Calculated properties

Zn₂SnSiAs₄ (space group I4̄2m), -1.6% biaxial strain in the (001) plane; HISS; calculated band gap: 1.17 eV
K₂ZrTeO₆ (space group Fm3̄m); RS-DDH; calculated band gap: 4.90 eV
Y3Ag2Ga (space group P4/mmm); DFT (r2SCAN); calculated band gap: 0.00 eV
TlPbI₃ (space group R3̄); DFT (LDA); calculated band gap: 2.11 eV [lab value: TlPbI3 (Cmcm): band gap 2.23 eV (powder, 295 K, diffuse reflectance)]
Sc₂InAlN₄ (space group P2/m), +2.4% uniaxial strain along [100]; DD-RSH-CAM; calculated band gap: 2.80 eV
La₂YSn (space group P4/mmm); WC; calculated band gap: 0.00 eV
Ca₂CuO₃ (space group Immm); r2SCAN+rVV10; calculated band gap: 0.00 eV [lab value: band gap 1.7 eV (electron spectroscopy)]
Sn₄S₇Se (space group Cm); HISS; calculated band gap: 2.00 eV
Zn₂PbO₄ (space group Fd3̄m), on the lattice of Ni2PbO4; DFT (PBEsol); calculated band gap: 0.00 eV
ZrTiNi₆ (space group Cmmm); hybrid DFT (HSE06); calculated band gap: 0.00 eV
Rh₂In₃ (space group P3̄m1), -0.8% uniaxial strain along [0001]; HISS; calculated band gap: 0.00 eV
HfTiZnCu (space group P4mm), on the lattice of HfTiAuCu; DFT (PBEsol); calculated band gap: 0.00 eV